Calculations on AgZn2GaS4 (I-42m) with r2SCAN+rVV10 yield an atomic volume of 20 A^3/atom.

With r2SCAN+rVV10, we obtain for a (001) slab of AuIn5Te8 (P-42m) a surface energy γ of 0.2 J m-2.

Calculations on B2 ScPd with r2SCAN+rVV10 yield a G of 42 GPa and a Young's modulus of elasticity of 113 GPa.

With r2SCAN+rVV10, we obtain for Ti5Cu3 (P4/mmm) (remark: the magnetic order is undecided) a largest local moment of 0.80 μB, a volume magnetization μ0M of 0.00 T, a modulus of the electron spin polarization P(EF) of 0.00 % and an E(lowest non-FM order) − E(FM) of -1 meV per magnetic atom.

Calculations on MgBe2Te3 (Cc) with r2SCAN+rVV10 yield a formation energy of the most stable exchange antisite pair of 0.04 eV.

Calculations on Zr4N5 (C2/m) with DFT-r2SCAN yield a magnetic moment of 0.0 Bohr magnetons per atom.

With DFT-r2SCAN, we obtain for a neutral missing O atom in PbTi2O6 (C2/m) (O-rich growth conditions) a formation enthalpy of 1.3 eV.

Calculations on AgRhS2 (P2_1/m) with DFT-r2SCAN yield a theoretical direct band gap of 1.17 eV.

Calculations on ilmenite-type TlSbO3 (R-3) with r2SCAN+rVV10 yield a magnetic moment of 0.0 Bohr magnetons per atom.

Calculations on A15 V3As (Pm-3n) with DFT-r2SCAN yield an atomic volume of 13 A^3/atom.

Calculations on a (01-12) slab of Ni2Al (P-3m1) (NSP calculation) with DFT-r2SCAN yield a work function Φ of 4.8 eV.

With DFT-r2SCAN, we obtain for a neutral missing Pb atom in BaCa3Pb2O8 (Pm) (Pb-rich growth conditions) a formation enthalpy of 6.7 eV.

Calculations on Zn2GeTe4 (I-42m) with DFT-r2SCAN yield a G of 19 GPa and a Young's modulus of elasticity of 48 GPa.

With r2SCAN+rVV10, we obtain for Hf4SiC2 (Cmcm) a density of 11.87 g/cm³, an energy relative to the most stable decomposition products of 67 meV per atom, an E_coh of 7.63 eV per atom and a total density of states (TDOS) at EF of 0.33 per eV per atom.

With the study of a defect in HSE06 (with r2SCAN's lattice and size correction), we obtain for Ga substituting for Zn in ZnBe2Se3 (Cc) a HSE06 donor charge transition level below the conduction band minimum of 0.74 eV, a defect acceptor ionization energy EA − EV calculated with HSE06 of 2.78 eV and a HSE06 ionization energy of the deepest defect level, measured from the nearer band edge of 0.74 eV.

With DFT-r2SCAN, we obtain for Cs2HfO3 (Cmcm) a theoretical direct band gap of 4.56 eV.

Calculations on Ni4Cu3Si (I4/mmm) with r2SCAN, harmonic yield a r2SCAN wavenumber of the lowest Γ-point optical phonon (negative when imaginary) of 162 cm⁻¹, a r2SCAN maximum zone-center phonon frequency without the nonanalytic correction of 327 cm⁻¹, a lowest wavenumber of the cell-doubling phonons calculated with r2SCAN (negative if imaginary) of 65 cm⁻¹, a wavenumber of the largest imaginary mode at the r²SCAN level (written as negative, 0 if absent) of 0 cm⁻¹, a maximum phonon frequency (r2SCAN) of 345 cm⁻¹ and an average phonon frequency (r2SCAN) of 208 cm⁻¹.

Calculations on Cu8GaAl7O16 (R-3m) with B3LYP yield a heat of formation of -2.3 eV per atom.

Calculations on HfNbB4 (Immm) with r2SCAN+rVV10 yield a density of 9.17 g/cm³, an energy relative to the most stable decomposition products of -4 meV per atom, an E_coh of 7.38 eV per atom and a total density of states (TDOS) at EF of 0.23 per eV per atom.

With DFT-r2SCAN, we obtain for Ni40Si16O (C2/m) (NSP calculation) an atomic volume of 11 A^3/atom.

Calculations on Na2Y2B2TeO10 (P21/c) with r2SCAN+rVV10 yield an atomic volume of 12 A^3/atom. In experiments on Na2Y2B2TeO10 (P21/c), the volume is 12.00 Å³/atom (293 K, diffraction).

With DFT-r2SCAN, we obtain for H at an interstitial site in AlGe (P-1) a binding energy (BE) of one additional H atom of -0.91 eV, an effective volume of one added hydrogen atom of -1.2 Å3 and a change in total cell magnetisation on addition of one hydrogen atom of 0.00 μB.

With DFT-r2SCAN, we obtain for T2-MgAl2C2 an atomic volume of 11 A^3/atom. Experimentally, it has a volume of 11.49 Å³/atom (298 K, diffraction).

Calculations on KCu2VSe4 (Ama2) with DFT-r2SCAN yield a G of 10 GPa and a Young's modulus of elasticity of 27 GPa.